Simulation summary

## A-type Y2O3
PET-OMat-S+D3(BJ) (machine-learned potential) results
V/N: 13.5 Å³ per atom
measured: Y2O3 (Ia-3): volume = 14.81 Å³/atom (diffraction)

## LaAl4 [#139]
r2SCAN+D3(BJ) results
density of states within about 0.2 eV of the Fermi energy: 0.481 states/eV per atom

## La2FeAlO6 [P4/mmm], at 5 GPa
GGA-PBEsol results
V/N: 10.6 Å³ per atom

## MnZnS2 [Cm], +1% biaxial strain in the (010) plane
GGA-PBEsol results
net magnetization: 0.00 μ_B/atom

## La2YTi3O9 [P-3m1]
GGA-PBE results
V/N: 12.2 Å³ per atom

## B3Sb2As [#44], +1.5% (001) biaxial strain, out-of-plane dimension fixed
LDA results
conduction-band effective mass: 0.29 mₑ

## BaMn2SnO6 [#123]
GGA-PBEsol results
ρ_calc: 6.784 g/cm³
nearest-neighbor distance averaged over all atoms: 2.060 Å
unit-cell parameter a: 3.850 Å
c lattice constant: 7.628 Å
avg. NN distance at the Mn site (6 neighbors): 1.921 Å

## SiSn [P63mc]
GGA-PBE results
unit-cell parameter a: 4.279 Å
c lattice constant: 7.047 Å
ρ_calc: 4.362 g/cm³
nearest-neighbor distance averaged over all atoms: 2.624 Å

## La2Pd2ZnSn [Pc], -1.2% biaxial strain in the (100) plane
GGA-PBEsol results
unit-cell parameter a: 6.067 Å
cell parameter along the b axis: 5.795 Å
c lattice constant: 8.501 Å
ρ_calc: 8.222 g/cm³
nearest-neighbor distance averaged over all atoms: 2.688 Å
shortest La–neighbor distance in the first coordination shell: 2.925 Å

## Fe3TlTe3 [P63/m], +1.6% uniaxial strain along [0001]
CHGNet 0.3.0 (machine-learned potential) results
V/N: 24.0 Å³ per atom
measured: unstrained Fe3TlTe3 (P63/m): volume = 22.84 Å³/atom (diffraction)

## Mo3WS8 [#44], (010) in-plane biaxial strain of +1.5%
r²SCAN results
computed minimum direct energy gap: 1.446 eV

## La2WS6 [#148]
PET-OMAD-S (machine-learned potential) results
V/N: 22.6 Å³ per atom

## WO3 [#113], uniaxially strained by +1.5% along [110]
r²SCAN results
unit-cell parameter a: 7.611 Å
c lattice constant: 3.868 Å
ρ_calc: 6.874 g/cm³
nearest-neighbor distance averaged over all atoms: 1.785 Å
shortest W–neighbor distance in the first coordination shell: 1.770 Å
longest W–neighbour distance in the first coordination sphere: 2.114 Å
measured: unstrained WO3 (P21/c): density = 7.16 g/cm³

## RbOs2C6 [#227]
GGA-PBEsol results
V/N: 19.1 Å³ per atom

## La2PdSi6 [#38]
PET-OMat-S (machine-learned potential) results
formation energy per atom: -0.47 eV atom⁻¹

## Cu
GGA-PBEsol results
density of states within about 0.2 eV of the Fermi energy: 0.298 states/eV per atom
mean carrier speed at the Fermi energy: 10.94 10⁵ m/s

## HfS3, sheet
PW91 results
computed bandgap energy: 1.15 eV

## SrO, 2D form
GGA-PBE results
electron affinity χ: 1.28 eV

## CdSnO3 [#155]
PBE+D3(BJ) results
remark: without LO-TO splitting
top zone-centre optical mode: 599 cm⁻¹

## Li2SnN2 [#164], uniaxially strained by +1% along [0001]
GGA-PBEsol results
mean ε_trans: -0.132 %

## LaLuO3 [#156], P = 16 GPa
PBE0@PBE results
computed minimum direct energy gap: 7.267 eV
measured: LaLuO3 (perovskite, Pnma) at ambient pressure: optical gap = 5.6 eV

## CoPtPdNi [#47]
EAM (force field) results
bulk elastic modulus: 209 GPa

## NaLaTi2O6 [#123]
r²SCAN results
V/N: 11.7 Å³ per atom

## Ag3Fe3CrO8 [#12]
PBE+U results
formation energy per atom: -1.35 eV atom⁻¹